Simulation summary

trigonal Bi2 Se1 (P-3m1), +2% biaxial strain in the (10-10) plane | GFN1-xTB (tight binding) (remark: doubtful: the cells may differ in a second way, such as a distortion that only some of them made, so their differences needn't come from the stated change) | E$_{strained}$ − E$_{unstrained}$ -17.41 meV atom⁻¹ | mean in-plane stress (negative in compression) 1.396 GPa
Cs2PNO6 (Pm) | HSE06@PBE | calculated bandgap 5.09 eV
NiFe (P-6m2) | r2SCAN+rVV10 | average DOS within approximately ±0.2 eV of the Fermi level 0.723 states/eV per atom | average Fermi velocity 3.797 10⁵ m/s | degree of spin polarisation around E$_F$ -63.56 % | maximum spin magnetic moment on a single atom 2.751 μ_B; vs observed: NiFe (alloy, Fm-3m): ordered moment = 2.6 μB (for Fe, neutron diffuse scattering)
infinite-layer CaCoO$_2$ (P4/mmm), -0.8% uniaxial strain along [100] | BLYP+U | total magnetic moment per atom 0.65 μB per atom
Hf4CN3 (Pm-3m) | r2SCAN meta-GGA | average DOS within approximately ±0.2 eV of the Fermi level 0.258 states/eV per atom
trigonal N2 Ta1 V1 (P3m1) | r2SCAN meta-GGA | cell volume per atom 11.4 A^3/atom
monoclinic As1 Nb2 P2 Ta1 (Cm) | PET-OMat-S (machine-learned potential) (remark: without LO-TO splitting) | maximum zone-center phonon frequency (no LO-TO splitting) 395 cm⁻¹
trigonal Al2 N3 Sc1 (P3m1), +4.5% uniaxial strain along [1-100] | r2SCAN meta-GGA (remark: doubtful) | directional harmonic mean hole mass ⟨1/m$_h$*⟩⁻¹ 2.861 m0
cubic C1 V2 (Fd-3m) | DFT (PBEsol) | cell volume per atom 10.7 A^3/atom; vs observed: C1 V2 (Pbcn): volume = 10.99 Å³/atom (diffraction)
trigonal Be1 Cd2 S3 (P3m1) | PBE0@PBE | calculated bandgap 3.30 eV
rhombohedral Ag3 As1 Se3 (R3c), +0.75% biaxial strain in the (0001) plane | DFT (PBEsol) (remark: doubtful: the k-points may have missed a band edge, or a crossing of bands) | calculated bandgap 0.49 eV
trigonal Hf3 Te10 V2 (P-3m1) | PBE+D3(BJ) | total magnetic moment per atom 0.17 μB per atom